{"compound": "Cu1 In1 O6 Sn2", "space_group": "No. 25", "method": "DFT (r2SCAN)", "remark": "doubtful: it includes the strain energy of another functional's geometry", "formation energy [eV per atom]": -1.37}
{"compound": "ordered K1.5Na0.5TeO4", "space_group": "No. 164", "method": "optB88-vdW", "electron effective mass [electron masses]": 0.55}
{"compound": "ordered In0.5Ga0.5Te", "space_group": "No. 140", "system": "(001) plane strained biaxially by +2.4%", "method": "DFT-PBEsol", "lowest optical phonon at the zone centre (negative if imaginary) [cm⁻¹]": -31.11}
{"compound": "W3MoTe8", "space_group": "P-6m2", "system": "-1.5% biaxial strain in the (0001) plane", "method": "rev-vdW-DF2", "electron effective mass [electron masses]": 0.42}
{"compound": "ordered In0.25Ga0.75Se", "space_group": "No. 156", "system": "[11-20] axis strained uniaxially by -2.4%", "method": "PBE+D3(BJ)", "energy relative to the unstrained cell [meV/atom]": 3.643, "uniaxial stress, positive in tension [GPa]": -1.931}
{"compound": "Ca1 Ge1 H1 Ni1", "space_group": "No. 129", "system": "(100) plane strained biaxially by +1%", "method": "DFT-PBEsol", "density of states within about 0.2 eV of the Fermi level [states/eV per atom]": 0.352, "energy relative to the unstrained cell [meV/atom]": 0.994, "mean in-plane stress, positive in tension [GPa]": 1.208}
{"compound": "MgZn2S2Se", "space_group": "P3m1", "system": "+1.5% biaxial strain in the (0001) plane", "method": "DFT-PBE", "volume [Å³ per atom]": 22.7}
{"compound": "marcasite iron ditelluride", "space_group": "No. 58", "method": "DFT-PBE", "volume [Å³ per atom]": 21.3, "measured": "volume = 21.44 Å³/atom (diffraction)"}
{"compound": "Fe2 Mn1 Ni7 Pd2", "space_group": "No. 99", "system": "under biaxial strain of +2% in the (001) plane, other dimensions fixed", "method": "DFT-PBEsol", "mean distance to the nearest neighbour [Å]": 2.515, "shortest distance from Fe to its first shell of neighbours [Å]": 2.460, "longest distance from Fe to its first shell of neighbours [Å]": 2.604}
{"compound": "Al1 Cu2 Ti1", "space_group": "No. 99", "method": "MACE-MPA-0 (machine-learned potential)", "elastic constant C44 [GPa]": 96.70, "Poisson's ratio (Hill average)": 0.322, "longitudinal speed of sound in a polycrystal [km/s]": 5.704, "transverse speed of sound in a polycrystal [km/s]": 2.925, "elastic Debye temperature [K]": 405.2}
{"compound": "Li3As", "space_group": "P63/mmc", "method": "DFT (LDA)", "volume [Å³ per atom]": 15.2, "measured": "volume = 16.27 Å³/atom (diffraction)"}
{"compound": "Zr2TiSiO8", "space_group": "I-4m2", "method": "rigid-ion Morse (force field)", "volume [Å³ per atom]": 11.6}